Calculated properties

According to HSE03, neutral antisite Zn on the Sc sublattice (site 1 of 2) in rhombohedral Sc<sub>2</sub>ZnGeO<sub>6</sub> (space group R3, no. 146) (40-atom supercell) has a theoretical largest gap near E<sub>F</sub> of 4.202 eV, a theoretical E<sub>LUMO</sub> − E<sub>HOMO</sub> of 0.000 eV, a total magnetization of the cell of 1 Bohr magnetons and a max. atomic spin moment m<sub>s</sub> of 0.166 Bohr magnetons.

According to DFT (PBE), the neutral H interstitial in hexagonal Tl<sub>3</sub>ClBr<sub>2</sub> (space group P-6m2, no. 187) (-2.4% biaxial strain in the (0001) plane of the ordered structure, 24-atom supercell) (remark: doubtful: the moment doesn't fit the electron count, so bands are partly filled on this k-mesh) has a total magnetization of the cell of 0.889 Bohr magnetons and a max. atomic spin moment m<sub>s</sub> of 0.100 Bohr magnetons.

At the optB88-vdW level, Mo2STe3 (space group Pmc21) shows a theoretical E<sub>g</sub> (direct) of 0.866 eV.

Experiment gives Mg0.2Zn0.8O (wurtzite, P63mc) a band gap of 3.58 eV (film, 300 K, UV-Vis transmittance and reflectance). At the DFT (PBEsol) level, MgZn4O5 (space group R3m) shows a theoretical largest gap near E<sub>F</sub> of 0.713 eV and a theoretical E<sub>LUMO</sub> − E<sub>HOMO</sub> of 0.713 eV.

Measurements on Ag3Sn (Pmmn) find a = 2.99, c = 4.81 Å (on the paper's own axes) and a density of 9.93 g/cm³ (Cu3Ti type (oP8)). According to DFT (PBEsol), orthorhombic Ag<sub>3</sub>Sn has a cell parameter a of 4.769 Å, a b-axis lattice constant of 5.917 Å, a c of 5.148 Å, a calculated density of 10.11 g cm⁻³, an average nearest-neighbor distance of 2.920 Å and a closest atom–atom distance of 2.915 Å.

At the r2SCAN meta-GGA level, tetragonal Ag<sub>2</sub>NiSn (space group P4/nmm, no. 129) shows a cell volume per atom of 16.6 A^3/atom.

According to PW91, the (010) surface of FeB-type TiSi (space group Pnma) (3.6 Å film) has a density of electronic states g(E) within roughly 0.2 eV on either side of the Fermi level of 0.853 states/eV per atom.

At the HSE06 hybrid DFT level, the (11-20) surface of trigonal Hg<sub>2</sub>SeTe (space group P3m1, no. 156) (slab thickness = 4.5 Å) shows an ionization potential (IP) of 5.71 eV.

According to PET-MAD-S 1.6 (machine-learned potential), monoclinic Ga<sub>4</sub>PNAs<sub>2</sub> (space group Pm, no. 6) has a Ga<sub>2</sub>PAs–Ga<sub>2</sub>NAs mixing energy (R3m endmembers as reference) of 33.45 meV atom⁻¹.

At the DFT (PBEsol) level, orthorhombic La<sub>2</sub>Pt<sub>3</sub>AuSn<sub>4</sub> (space group Amm2, no. 38) shows a density of electronic states g(E) within roughly 0.4 eV on either side of the Fermi level of 0.504 states/eV per atom.

At the DFT-LDA level, the (100) surface of SnSi2CGe2 (space group Imm2) (7.5 Å film) (remark: doubtful) shows a density of electronic states g(E) within roughly 0.2 eV on either side of the Fermi level of 0.219 states/eV per atom.

According to vdW-DF-C09, a neutral Te-site vacancy (6-fold site) in trigonal SnGe<sub>2</sub>SeTe<sub>2</sub> (space group P3m1, no. 156) (relative to the pure elements, supercell of 24 atoms) (remark: doubtful: it includes the strain energy of another functional's geometry) has a defect formation energy of 2.34 eV.

According to DFT (PBE), the (11-20) surface of hexagonal BeTiB (space group P-6m2, no. 187) (slab thickness = 6.6 Å) has a density of electronic states g(E) within roughly 0.2 eV on either side of the Fermi level of 0.775 states/eV per atom.

According to r2SCAN meta-GGA, orthorhombic AgInBi (space group Imm2, no. 44) has a density of electronic states g(E) within roughly 0.2 eV on either side of the Fermi level of 0.420 states/eV per atom and an average v<sub>F</sub> of 9.681 10⁵ m/s.

At the DFT (PBEsol) level, the (010) surface of TaVO5 (space group P21/m) (3.7 Å film) shows an electron affinity (EA) of 5.00 eV.

According to optB86b-vdW, a (001)-oriented slab of MoPt (~10 Å slab cut parallel to {10-10} of the hexagonal parent structure, with Ag occupying the outermost Pt sites) has a density of electronic states g(E) within roughly 0.2 eV on either side of the Fermi level of 1.045 states/eV per atom.

Measurements on ZnS (phase not stated) find an ionisation energy of 7.6 eV. According to PBEsol+D3, the (10-10) surface of 4H-zinc(II) sulfide (space group P6<sub>3</sub>mc, no. 186) (slab thickness = 16.7 Å) has an ionization potential (IP) of 5.91 eV.

At the r2SCAN meta-GGA level, the neutral Li interstitial in tetragonal strontium titanium oxide (SrTiO<sub>3</sub>) (space group P4mm, no. 99) (relative to the pure elements, supercell of 40 atoms) (remark: doubtful: it includes the strain energy of another functional's geometry) shows a defect formation energy of 0.68 eV.

At the PET-OMAD-S (machine-learned potential) level, Ta3Nb2VN6 (space group P31m) shows a bulk modulus B of 285 GPa.

According to DFT (PBE), the (001) surface of rock-salt zirconium mononitride (slab thickness = 11.4 Å) (remark: doubtful: it includes the strain energy of another functional's geometry) has a surface energy of 1.30 J/m².

At the SevenNet-0 (machine-learned potential) level, tetragonal BaSrZrTiO<sub>6</sub> (space group I-4, no. 82) shows a heat of formation of -3.20 eV/atom.

According to rev-vdW-DF2, the (100) surface of MnP-type palladium monosilicide (slab thickness = 11.1 Å) (remark: doubtful: it includes the strain energy of another functional's geometry) has a surface energy of 1.78 J/m².

According to PET-MAD-S 1.6 (machine-learned potential), neutral antisite Sb on the Au sublattice (next to 5 In and 3 Sb) in rhombohedral Au<sub>2</sub>In<sub>3</sub>Sb (space group R3m, no. 160) (+2% biaxial epitaxial strain on (0001) (ordered-phase indexing), 24-atom simulation cell, elemental phases as reference) has a defect formation energy of 1.33 eV.

In the lab, AlN (P63mc) shows an ionisation energy of 9.5 eV (air-exposed epitaxial film, unchanged after sputter and anneal, synchrotron ARUPS). At the HSE06@PBE level, the (10-10) surface of wurtzite aluminium nitride (space group P6<sub>3</sub>mc, no. 186) (slab thickness = 13.5 Å) shows an ionization potential (IP) of 6.60 eV.